DFT results

formula, space group, method, ΔH_f [eV atom⁻¹], measured
LiNiN, P4/mmm, r²SCAN, -0.15, -
tetragonal Fe2Co3, I4/mmm, r²SCAN, -0.18, -
tetragonal barium molybdate, -, r²SCAN+U, -2.67, formation enthalpy -1507.5 kJ/mol (298 K)
triclinic silver(I) molybdate, P-1, r²SCAN, -1.29, Ag2MoO4 (Fd-3m): formation enthalpy -840.9 kJ/mol
monoclinic Cs24Pr7CrO24, Cm, PBEsol, -1.79, -
orthorhombic Cr3Ni, Cmmm, r²SCAN, 0.07, -
Pd6CuTe, C2/m, r²SCAN, -0.16, -
tetragonal LaRuSi, P4/nmm, r²SCAN+rVV10, -0.84, -
tetragonal InAlP2, P-4m2, HSE06, -0.52, -
rhombohedral MgFe(CO3)2, R-3, r²SCAN+rVV10, -1.87, -
monoclinic Y2RhZn, P2_1/m, r²SCAN, -0.64, -
monoclinic TiMoS3, P2_1/m, r²SCAN, -1.23, -